Task: estimate the SevenNet-0 (machine-learned potential) result for TaRuPd4 [F-43m].
Answer: lowest q = 0 optical phonon frequency ν_opt (minus sign if imaginary) -103.2 cm-1

Task: estimate the r²SCAN result for Hf3MgN4 [I4/mmm] (remark: doubtful).
Answer: mean atomic volume 11.2 A^3/atom

Q: What does AM05 give for Fe5Si [P4/mmm] (remark: doubtful: it includes the strain energy of another functional's geometry)?
A: The formation energy from the elements is -0.17 eV/atom.

Q: What does HISS give for MnCs2F4 [I4/mmm] (remark: not the ground state)?
A: The computed VBM–CBM gap is 5.49 eV.

Q: What does GGA-PBEsol give for Zn4HgSeTe4 [Cm] (pressurized to 4.5 GPa)?
A: The direction-averaged hole mass mh (harmonic mean) is 0.361 m₀.

Task: estimate the r²SCAN result for Lu4Sb2BiAs [R-3m] (ordering with R-3m symmetry, 20% of pairs unlike).
Answer: mean atomic volume 27.0 A^3/atom

Task: estimate the GGA-PBEsol result for AgCu4NiBi2 [Pm].
Answer: density of states within about 0.2 eV of the Fermi energy 0.400 states/eV per atom

Q: What does r²SCAN give for TaMo3Ni2Co2 [Fmm2] (on the lattice of TaMo3Rh2Co2)?
A: The mean NN distance is 2.643 angstrom and the mean distance d_avg of the 12 nearest atoms from the Ni site is 2.708 angstrom.

Task: estimate the GGA-PBEsol result for AlCu2Ti [P4/mmm].
Answer: bulk modulus K 138 GPa

Task: estimate the PET-MAD-S 1.6 (machine-learned potential) result for Hg4SSe2Te [I-42m] (remark: without LO-TO splitting).
Answer: highest Γ-point phonon frequency 232 cm-1

Task: estimate the r²SCAN result for Bi2Ge2O7 [Fd-3m] (uniaxial [001] strain of +2.4%).
Answer: computed Eg^dir 3.309 eV

Task: estimate the GGA-PBEsol result for VCsAs2O7 [C2].
Answer: mean atomic volume 18.8 A^3/atom

Q: What does GGA-PBEsol give for PdIr [I4_1/amd] (fixed IrNi cell)?
A: The Debye temperature from elastic constants is 488.9 K.

Task: estimate the GGA-PBEsol result for Ni3Pt4Co [I4/mmm] (pressurized to 4.5 GPa).
Answer: density of states within about 0.2 eV of the Fermi energy 1.402 states/eV per atom, electron spin polarization in an energy window around EF -54.92 %, max. atomic spin moment ms 1.872 Bohr magnetons and local orbital moment on the most magnetic species 0.078 Bohr magnetons

Task: estimate the GGA-PBEsol result for Pt3Cr [Pmmn] (remark: not the ground state).
Answer: density 18.48 g cm⁻³, mean NN distance 2.704 angstrom, cell parameter a 4.442 angstrom, lattice constant b 5.446 angstrom, cell parameter along the c axis 4.735 angstrom and mean distance d_avg of the 12 nearest atoms from the Pt site 2.727 angstrom

Q: What does SevenNet-l3i5 (machine-learned potential) give for MgB2Te4 [I4/m] (remark: without LO-TO splitting)?
A: The highest Γ-point phonon frequency is 621 cm-1.

Task: estimate the r2SCAN+D3(BJ) result for C2N2S2Se [Pnma] (under biaxial strain of +3.6% in the (001) plane).
Answer: cell parameter a 9.995 angstrom, lattice constant b 13.37 angstrom, cell parameter along the c axis 4.167 angstrom, density 2.327 g cm⁻³, mean NN distance 1.462 angstrom and shortest C nearest-neighbour distance 1.163 angstrom
Measurements on C2N2S2Se (Pnma) find a = 9.87, b = 13.03, c = 4.44 Å (diffraction, on the paper's own axes).

Task: estimate the HSE result for ZnAuAg3 [C2/c].
Answer: density of states within about 0.2 eV of the Fermi energy 0.253 states/eV per atom

Task: estimate the r²SCAN result for Ti3Rh2Ni [P-3m1].
Answer: formation energy from the elements -0.64 eV/atom

Q: What does HSE06+D3 give for C3H12AlN [R3m] (remark: doubtful)?
A: The direction-averaged hole mass mh (harmonic mean) is 3.604 m₀.

Task: estimate the r²SCAN result for LuVF6 [Fm-3m].
Answer: total magnetic moment per atom 0.25 μB/atom

Q: What does r²SCAN give for Cu3Co4 [I4/mmm] (fixed Co4Pt3 cell)?
A: The total magnetic moment per atom is 1.07 μB/atom.

Q: What does EAM (force field) give for CuFe2Zr3 [Cmmm] (under biaxial strain of -1% in the (001) plane)?
A: The mean atomic volume is 15.8 A^3/atom.

Q: What does AM05 give for Rb4ZnCdSiSn [Cm] (remark: doubtful: it includes the strain energy of another functional's geometry)?
A: The formation energy from the elements is -0.09 eV/atom.